Crystal	Space group	System	Method	Remark	Result	measured
Sr$_2$VO$_4$F	I4$_1$/amd	-	DFT-r2SCAN	-	density 3.53 g/cm³; energy above competing phases 187 meV/atom; cohesive energy 5.73 eV/atom	-
Li$_4$OCl$_2$(001) surface	I4/mmm	-	DFT-r2SCAN	-	ionization potential 6.09 eV	-
CsCr$_2$OsO$_6$	P6$_3$22	-	r2SCAN+U	-	density 5.26 g/cm³; energy above competing phases 16 meV/atom	-
Ba$_3$LaMo$_3$O$_{12}$(001) surface	P$\bar{1}$	-	r2SCAN+U	-	surface energy 0.47 J/m2	-
bcc elemental bismuth	-	spin polarization neglected	r2SCAN+rVV10	-	theoretical band gap 0.00 eV	Bi (phase not stated): band gap 0.8 eV (monolayer, planar honeycomb bonded to SiC(0001), topologically nontrivial gap)
BaV$_{13}$O$_{18}$	R$\bar{3}$	-	DFT-HSE06	-	volume 10.6 Å³/atom	volume 10.09 Å³/atom (diffraction)
Tb$_2$Ru$_2$O$_7$ (terbium ruthenate)	Fd$\bar{3}$m	-	DFT-HSE06	4f levels left out	theoretical least direct gap 1.78 eV; theoretical band gap with spin-orbit coupling 1.57 eV	-
CeMnFeB$_6$	C2/m	-	DFT-HSE06	-	theoretical band gap 0.00 eV	-